Calculations on the (100) surface of Mg2Ge3O8 (C2/m) (14.6 Å film) with PBE+D3(BJ) yield a theoretical minimum vertical band gap of 3.402 eV.
Calculations on a sheet of r-boron nitride (1 layer thick) with rev-vdW-DF2 yield a theoretical minimum vertical band gap of 4.723 eV. In experiments on BN (hexagonal (h-BN), P63/mmc), the smallest direct gap is 6.4 eV (film, 300 K, photocurrent spectroscopy).
Calculations on orthorhombic GaAl2P3 (Imm2) with BLYP+D3(BJ) yield a theoretical minimum vertical band gap of 2.128 eV.
Calculations on the (110) face of diamond cubic silicon (Fd-3m) (H-terminated 15.4 Å slab) with HSE06@PBE yield a theoretical minimum vertical band gap of 1.483 eV. Experiment gives bulk Si (crystalline silicon, Fd-3m) a smallest direct gap of 3.35 eV (E0' transition).
Calculations on a sheet of alpha-TeI (P-1) (2 layers) with PBE0@PBE yield a theoretical minimum vertical band gap of 2.057 eV. When bulk TeI (α, P-1) is measured, the optical gap is 1.0 eV (powder, diffuse reflectance).
Calculations on the (010) face of monoclinic TaNbO5 (P21/m) (slab thickness = 3.8 Å) with DFT (PBEsol) yield a theoretical minimum vertical band gap of 2.872 eV.
Calculations on a sheet of monoclinic ordered MoTe1.5S0.5 (Cm) (2-layer) with rev-vdW-DF2 yield a theoretical minimum vertical band gap of 0.769 eV.
Calculations on corundum-type indium(III) oxide with PBE0@PBE yield a theoretical minimum vertical band gap of 3.177 eV. Experimentally, In2O3 (Ia-3) has a band gap of 2.7 eV.
Calculations on the (0001) face of α-quartz silicon dioxide (P3221) (slab thickness = 9.1 Å) with DFT-LDA yield a theoretical minimum vertical band gap of 3.956 eV. In experiments on bulk SiO2 (P42/mnm), the optical gap is 8.75 eV (single crystal, 290 K, optical absorption threshold).
With DFT (PBE), we obtain for the (010) face of monoclinic GeSiN2O (Cc) (slab thickness = 5.7 Å) a theoretical minimum vertical band gap of 2.032 eV.
With HSE06 hybrid DFT, we obtain for the (11-20) face of rhombohedral InGaZnO4 (IGZO) (R3m) (slab thickness = 8.3 Å) a theoretical minimum vertical band gap of 3.164 eV. In the lab, bulk InGaZnO4 (R-3m) shows a band gap of 3.5 eV (single crystal).
With HSE03, we obtain for a (110) film of CuZnO2 (~8 Å thick ({110} of the parent tetragonal lattice)) a theoretical minimum vertical band gap of 0.337 eV.
Calculations on a sheet of Ge2SSe (Pmc21) (1 layer) with GLLB-SC yield a theoretical minimum vertical band gap of 2.282 eV. Experiment gives bulk Ge2SSe (alloy, Pnma) a smallest direct gap of 1.38 eV (polarised absorption and photoreflectance).
With PBE0@PBE, we obtain for monoclinic ordered Sn0.5Ge0.5Se (P21/m) a theoretical minimum vertical band gap of 1.893 eV.
Calculations on the (100) face of orthorhombic CdZn2S2Se (Imm2) (slab thickness = 6.0 Å) with GLLB-SC yield a theoretical minimum vertical band gap of 3.379 eV.
With HSE06@PBE, we obtain for GaSe (P-6m2) a theoretical minimum vertical band gap of 1.496 eV. Measurements on it find a smallest direct gap of 2.13 eV (10 K, quoted from Cingolani 1988).
Calculations on the (11-20) surface of SnGe2SeTe2 (P3m1) (8.3 Å film) with HSE06 hybrid DFT yield a theoretical minimum vertical band gap of 1.006 eV.
With DFT (PBEsol), we obtain for the (11-20) surface of YScAlN3 (P3m1) (9.5 Å film) a theoretical minimum vertical band gap of 1.300 eV.
Calculations on the (100) face of monoclinic MgSiO3 (magnesium metasilicate) (C2/m) (slab thickness = 10.4 Å) with DFT (PBE) yield a theoretical minimum vertical band gap of 3.128 eV. Experiment gives bulk MgSiO3 (enstatite, Pbca) a band gap of 8.8 eV (300 K, normal-incidence specular reflectance).
With HSE06@PBE, we obtain for a sheet of BiInSe3 (R3m) (1 layer) a theoretical minimum vertical band gap of 2.063 eV.
With HSE06 hybrid DFT, we obtain for rhombohedral BaSrCuO2Br (R3m) a theoretical minimum vertical band gap of 4.080 eV.
Calculations on 4H-silicon carbide (P63mc) with PW91 yield a theoretical minimum vertical band gap of 3.378 eV. As measured, SiC (cubic, F-43m) has a smallest direct gap of 6.0 eV (300 K).
With PW91, we obtain for the (11-20) face of rhombohedral BiP (bismuth phosphide) (R3m) (slab thickness = 6.1 Å) (remark: doubtful) a theoretical minimum vertical band gap of 0.369 eV.
Calculations on the (0001) surface of alpha-quartz BeF2 (P3121) (8.7 Å film) with DFT (PBE) yield a theoretical minimum vertical band gap of 6.910 eV.
Calculations on a sheet of α-stannous oxide (1 layer thick) with optB86b-vdW yield a theoretical minimum vertical band gap of 3.134 eV. As measured, bulk SnO (P4/nmm) has a smallest direct gap of 2.5 eV.
Calculations on the (010) surface of CdHgZn2S4 (Cm) (3.9 Å film) with HSE06@PBE yield a theoretical minimum vertical band gap of 3.452 eV.
Calculations on a (10-10) film of ZnTe (zinc telluride) (approximately 7 Å thick) with AM05 yield a theoretical minimum vertical band gap of 1.826 eV.
Calculations on the (11-20) face of trigonal CaAl2Si2 (P-3m1) (slab thickness = 8.3 Å) with PBE+D4 yield a theoretical minimum vertical band gap of 0.844 eV.
With SCAN, we obtain for β-Ge3N4 (P63/m) a theoretical minimum vertical band gap of 2.548 eV.
With DFT-LDA, we obtain for a (110) film of ordered K0.5Na0.5H (t_film ≈ 10 Å, surface ∥ parent {100}_cubic, outermost K → Rb) a theoretical minimum vertical band gap of 2.401 eV.
With PBE0@PBE, we obtain for trigonal LaYO3 (lanthanum yttrium oxide) (P3m1) a theoretical minimum vertical band gap of 6.989 eV.
Calculations on rock-salt indium(III) nitride (Fm-3m) with DFT (PBE) (remark: doubtful: the gap is so narrow that the bands may be crossed or inverted) yield a theoretical minimum vertical band gap of 0.868 eV. Experiment gives InN (P63mc) a band gap of 0.7 eV (300 K, direct).